Calculated properties

With DFT-PBE, we obtain for Cu₂ZnZrSe₄ [I4̄2m, no. 121] a volume of 24.0 Å³/atom.
Calculations on PtNi₂ [P3̄m1, no. 164] with DFT-PBEsol yield a formation energy of 0.01 eV/atom.
Experimentally, GaN (P63mc) has a volume of 11.52 Å³/atom (diffraction). Calculations on cubic gallium nitride with DFT (LDA) yield a volume of 11.1 Å³/atom.
Experiment gives PbFBr (P4/nmm) a volume of 22.10 Å³/atom (diffraction). With MACE-MPA-0 (machine-learned potential), we obtain for PbFBr [P4/nmm] a volume of 23.9 Å³/atom.
With MACE-MPA-0 (machine-learned potential), we obtain for FeCoPt2 [Fm-3m] (remark: not the ground state) a formation energy of -0.01 eV/atom.
In the lab, SiC (R3m) shows a volume of 10.33 Å³/atom (diffraction). With DFT-PBEsol, we obtain for silicon carbide [P3m1, no. 156] a volume of 10.3 Å³/atom.
With DFT-PBE, we obtain for Pb3Cd2S3Se2 [R3m] a computed direct gap Eg,dir of 0.691 eV.
With rev-vdW-DF2, we obtain for Ga₂AsBr [R3m, no. 160] ((0001) plane strained biaxially by -0.5%) a lowest ω_opt(Γ) (< 0 if imaginary) of 35.87 cm⁻¹.
With DFT-PBEsol, we obtain for NaInCl4 [R-3m] a formation energy of -1.22 eV/atom.
Calculations on Ni₃Au₃Sn₂ [R3̄m, no. 166] ((101̄0) plane strained biaxially by +2%) with DFT-PBEsol yield an electronic DOS in a window of about ±0.2 eV centered on the Fermi energy of 0.453 states/eV per atom, a strain energy per atom of 1.511 meV atom⁻¹ and an average of the two in-plane principal stresses (tension taken as positive) of 1.162 GPa.
Calculations on GeSi₂ [I4̄m2, no. 119] with GFN1-xTB (tight binding) yield a volume of 22.7 Å³/atom.
With DFT-PBE, we obtain for Pb5C2Ge3 [I-4m2] an electronic DOS in a window of about ±0.2 eV centered on the Fermi energy of 0.191 states/eV per atom.